Simulation summary

r2SCAN+D3(BJ) predicts that Bi4Ge3O12 in I4/mmm has a mean atomic volume of 12 Å^3/atom. In the lab, Bi4Ge3O12 (I-43d) shows a volume of 15.22 Å³/atom (diffraction). PBEsol gives hexagonal Eu in No. 194 a mean atomic volume of 38 Å^3/atom. Measurements on Eu (Im-3m) find a volume of 47.13 Å³/atom (5 K, diffraction). PBEsol predicts that tetragonal Ag2BrCl5V in No. 107 has a mean atomic volume of 29 Å^3/atom. HSE06 predicts that Mg2PbZnTe4 in Pm has a mean atomic volume of 34 Å^3/atom. PBEsol predicts that Ca4PtAg in C2/c (+1.6% biaxial strain in the (001) plane) has a mean atomic volume of 30 Å^3/atom. PET-OMat-S (machine-learned potential) gives hexagonal NbS in No. 187 ((0001)-plane biaxial strain: +2.25%) a mean atomic volume of 16 Å^3/atom. Measurements on unstrained NbS (P-6m2) find a volume of 15.55 Å³/atom (diffraction). OFR2 predicts that Ag2CuSn in Fm-3m (at 4 GPa) has a mean atomic volume of 16 Å^3/atom. PBEsol gives Pb5Si4C3 in Pm a mean atomic volume of 23 Å^3/atom. r2SCAN+rVV10 predicts that rhombohedral Se2Zr in No. 166 has a mean atomic volume of 26 Å^3/atom. PBEsol predicts that trigonal As3Ga3InN in No. 156 has a mean atomic volume of 21 Å^3/atom. HSE06 predicts that ZnAl2O4 spinel in Fd-3m (+0.5% uniaxial strain along [110]) has a mean atomic volume of 9 Å^3/atom. In the lab, unstrained ZnAl2O4 (Fd-3m) shows a volume of 9.44 Å³/atom (diffraction). PBEsol predicts that orthorhombic Al2Co4CuNi in No. 65 has a mean atomic volume of 11 Å^3/atom.